LAK gives quaternary Heusler GaCoFeMn (F-43m) a net moment of 1.82 μB per atom. In the lab, GaCoFeMn (F-43m) shows a saturation moment per atom of 0.8025 μB (5 K, SQUID magnetometry).
PET-OMat-S (machine-learned potential) gives Cr₃NbCN₃ (P3m1) an elastic constant C44 of 186.3 GPa, a Poisson's ratio (Hill average) of 0.235, a longitudinal speed of sound in a polycrystal of 8.618 km/s, a transverse speed of sound in a polycrystal of 5.070 km/s and an elastic Debye temperature of 801.4 K.
DFT (r2SCAN) predicts that BeCd₃SSe₃ (P3m1) has an elastic constant C44 of 11.29 GPa.
hybrid DFT (HSE06) predicts that AlB2-type ZrB₂ has a density of states within about 0.2 eV of the Fermi level of 0.082 states/eV per atom.
RPA@r2SCAN predicts that LiLa2AgO2Se2 (P-4m2) has an energy of formation of -2.39 eV per atom.
DFT (LDA) gives VTl₂I₅Br (I4mm) (constrained to the Cs₂VI₅Br lattice) a net moment of 0.11 μB per atom.
HISS gives MoHfSnS₆ (P3m1) (6 GPa) a calculated band gap of 0.00 eV.
PBEsol+DMFT predicts that NiPt₂Hf (I4/mmm) has a calculated band gap of 0.00 eV.
LAK gives Pb₅GeO₈ (P-1) (-1% equibiaxial strain in (001)) (remark: doubtful) a hole mass (harmonic mean over directions) of 1.563 m_e.
MGGAC gives LaGeTe3 (P-31m) a hole mass (harmonic mean over directions) of 0.753 m_e.
PET-OMat-S (machine-learned potential) predicts that MoNb₁₁ (Cmmm) has a volume of 18.1 Å³ per atom.
hybrid DFT (HSE06) predicts that HfBi₁₂O₂₀ (I23) has a volume of 16.4 Å³ per atom.
DFT (r2SCAN) predicts that post-perovskite MgGeO₃ (Cmcm) (+0.5% equibiaxial strain in (001)) has a volume of 9.2 Å³ per atom. In experiments on unstrained MgGeO3 (C2/c), the volume is 10.88 Å³/atom (293 K, diffraction).
HSE06+D3 predicts that Ga₄SeS₃ (P1) has a calculated band gap of 2.43 eV.
BEEF-vdW gives Y₄Sb₃Te (Pmm2) a volume of 30.9 Å³ per atom.
hybrid DFT (HSE06) predicts that TlCu3Se2 (C2/m) (+3% biaxial strain in the (001) plane) has a lattice constant a of 15.70 Å, a lattice constant b of 4.128 Å, a lattice constant c of 8.326 Å, a density of 7.379 g/cm³, a mean distance to the nearest neighbour of 2.573 Å and a shortest distance from Se to its first shell of neighbours of 2.402 Å.